Calculated properties

[PET-OMat-S (machine-learned potential)] tetragonal WSi2 (001) surface in I4/mmm, film thickness 11.7 Å: surface formation energy = 2.27 J m⁻²
[DFT (PBEsol)] tetragonal Cs2Au2I5Cl in I4mm: directional harmonic mean hole mass ⟨1/mh*⟩⁻¹ = 0.155 mₑ, maximum phonon frequency at Γ (simulation cell) = 294.3 1/cm, CsAuCl3–CsAuI3 mixing energy (I4/mmm endmembers as reference) = 1.834 meV atom⁻¹
[DFT (PBE)] tetragonal PtCuAl4 (100) surface in I422, film thickness 6.1 Å: surface formation energy = 1.31 J m⁻²
[optB88-vdW] monoclinic Mg3HgGe2Se8 in C2: cell volume per atom = 27.3 Å³ per atom
[DFT (PBE)] GaVC2 in R3m, Ge substituting for V, 1 in 7: calculated largest energy gap near the Fermi level = 0.674 eV, calculated occupied-unoccupied gap = 0.000 eV
[PET-OMat-S+D3(BJ) (machine-learned potential)] trigonal HfSSe in P3m1, free-standing 2D crystal, 2L: energy of cleavage = 0.42 J m⁻²
[DFT (PBEsol)] orthorhombic TaTi2C3 in Immm: cell volume per atom = 10.3 Å³ per atom
[EAM (force field)] dhcp Cu: cell volume per atom = 11.8 Å³ per atom [experiment: Cu (Fm-3m): volume = 11.50 Å³/atom (diffraction)]
[PBE+D3(BJ)] zinc-blende HgSe in F-43m, (110) surface, 6.6 Å film (remark: doubtful: it includes the strain energy of another functional's geometry): surface formation energy = 0.34 J m⁻²
[PBE+D3(BJ)] monoclinic ZrSnSe4 in C2/m, free-standing 2D crystal, 4L: work function Φ = 5.83 eV
[DFT (PBEsol)] rhombohedral LiNbF3 in R-3c: ΔEf = -2.06 eV atom⁻¹
[SevenNet-l3i5 (machine-learned potential)] Ni2Cu3 in I4/mmm: cell volume per atom = 11.3 Å³ per atom